Computed values

| Compound | Space group | System | lab value | Functional | Remark | m_e* [mₑ] |
|---|---|---|---|---|---|---|
| LiNbO3-type MgTiO3 | R3c | - | - | r2SCAN meta-GGA | doubtful | 1.92 |
| cubic perovskite thallium manganese fluoride | - | +2.25% strain along the [001] axis, no transverse cell relaxation | - | TPSS | doubtful | 0.48 |
| ZrTiO4 | Pmn21 | +2% biaxial strain in the (001) plane | - | DFT-LDA | - | 0.91 |
| In1 N4 Sc3 | #166 | uniaxially strained by +2.4% along [0001] | - | DFT (PBEsol) | - | 0.40 |
| 19H-silicon carbide | #156 | +1.5% biaxial strain parallel to (11-20) | unstrained SiC (α, wurtzite, P63mc): electron mass 0.6 m_e | DFT (PBEsol) | - | 0.41 |
| cesium lead iodide (CsPbI3) | #221 | - | - | r2SCAN+D3(BJ) | - | 0.17 |
| Ge6 Si5 Sn1 | #5 | +2% biaxial strain parallel to (010) | - | GFN1-xTB (tight binding) | doubtful: the gap is so narrow that the bands may be inverted | 0.38 |
| YScInN3 | I4mm | +2% biaxial strain in the (100) plane, other dimensions held | - | DFT (PBEsol) | doubtful | 0.29 |
| indium monosulfide (InS) | - | sheet, uniaxial strain of -1.5% in the sheet plane, transverse to the shortest primitive vector | - | DFT-LDA | - | 0.23 |
| Al3 Ga1 O8 Zn2 | #166 | - | - | DFT (PBEsol) | - | 0.32 |
| Si1 Sn1 | #216 | - | - | DFT (PBE) | doubtful | 0.02 |
| zinc-blende CdSe | F-43m | - | CdSe (F-43m): electron mass 0.119 m_e (film, doped, 10.5 nm, 4.2 K, cyclotron resonance) | DFT (PBEsol) | - | 0.05 |